{"compound": "trigonal TaNbS₃Se", "space_group": "P3m1", "system": "+0.8% isotropic strain within the (0001) plane", "method": "optB88-vdW", "DOS near EF (about ±0.2 eV) [states/eV per atom]": 0.861}
{"compound": "Nb", "system": "pressurized to 9 GPa", "method": "PBEsol", "DOS near EF (about ±0.2 eV) [states/eV per atom]": 1.419, "Fermi velocity averaged over the Fermi surface [10⁵ m/s]": 5.946, "unscreened plasma energy averaged over polarisation directions [eV]": 9.832, "ρ0λ averaged over transport directions [10⁻¹⁶ Ω m²]": 3.700, "experimental value": "Nb (Im-3m) at ambient pressure: plasma energy 7.91 eV (from infrared Drude fit, optical), product of resistivity and mean free path 3.72 10⁻¹⁶ Ω m² (the material constant of Mayadas et al.)"}
{"compound": "α-Sn", "space_group": "Fd-3m", "method": "LDA", "DOS near EF (about ±0.2 eV) [states/eV per atom]": 0.081}
{"compound": "hexagonal CrVS₄", "space_group": "P6̄m2", "method": "LDA", "DOS near EF (about ±0.2 eV) [states/eV per atom]": 0.505, "maximum spin magnetic moment on a single atom [μ_B]": 0.000}
{"compound": "hexagonal NbC", "space_group": "P6₃/mmc", "method": "PBEsol", "DOS near EF (about ±0.2 eV) [states/eV per atom]": 0.471, "Fermi velocity averaged over the Fermi surface [10⁵ m/s]": 4.916, "total energy with respect to the NaCl-type structure [meV/atom]": 97.35}
{"compound": "CoPt", "space_group": "P-6m2", "system": "on the lattice of CoCu", "method": "revTPSS", "DOS near EF (about ±0.2 eV) [states/eV per atom]": 0.784, "Fermi velocity averaged over the Fermi surface [10⁵ m/s]": 4.779, "degree of spin polarisation around EF [%]": -62.01, "maximum spin magnetic moment on a single atom [μ_B]": 1.741, "experimental value": "unstrained CoPt (P4/mmm): ordered moment 1.7 μB (powder, for Co, neutron diffraction)"}
{"compound": "Ti2MoVSi4", "space_group": "Pmm2", "system": "-1.5% biaxial strain in the (010) plane", "method": "PBE", "DOS near EF (about ±0.2 eV) [states/eV per atom]": 0.566, "E(ε) − E(0) [meV/atom]": 4.966, "average of the two in-plane principal stresses (tension taken as positive) [GPa]": -3.796}
{"compound": "tetragonal SnCu", "space_group": "P4/mmm", "method": "r2SCAN", "remark": "doubtful: it relaxed to a cell whose proportions differ from the given one's by over 8%", "DOS near EF (about ±0.2 eV) [states/eV per atom]": 0.362, "Fermi velocity averaged over the Fermi surface [10⁵ m/s]": 12.89}
{"compound": "rhombohedral Ti₂CSi", "space_group": "R3̄m", "system": "+1.5% isotropic strain within the (101̄0) plane", "method": "r2SCAN", "DOS near EF (about ±0.2 eV) [states/eV per atom]": 0.481, "Fermi velocity averaged over the Fermi surface [10⁵ m/s]": 4.104, "E(ε) − E(0) [meV/atom]": 6.343, "average of the two in-plane principal stresses (tension taken as positive) [GPa]": 4.902}
{"compound": "hexagonal MoRu₉", "space_group": "P6̄m2", "system": "-0.5% isotropic strain within the (0001) plane", "method": "r2SCAN", "DOS near EF (about ±0.2 eV) [states/eV per atom]": 0.820, "E(ε) − E(0) [meV/atom]": 1.507, "average of the two in-plane principal stresses (tension taken as positive) [GPa]": -3.465}
{"compound": "monoclinic PtNiGeSi", "space_group": "Pm", "system": "+2% isotropic strain within the (010) plane", "method": "PBE", "DOS near EF (about ±0.2 eV) [states/eV per atom]": 0.384, "E(ε) − E(0) [meV/atom]": 6.584, "average of the two in-plane principal stresses (tension taken as positive) [GPa]": 3.621}
{"compound": "rhombohedral PtFe₃", "space_group": "R3̄m", "method": "PBE", "DOS near EF (about ±0.2 eV) [states/eV per atom]": 0.784, "Fermi velocity averaged over the Fermi surface [10⁵ m/s]": 3.486, "degree of spin polarisation around EF [%]": -55.97, "maximum spin magnetic moment on a single atom [μ_B]": 2.817, "experimental value": "PtFe3 (ordered fcc, Pm-3m): ordered moment 2.7 μB (for Fe)"}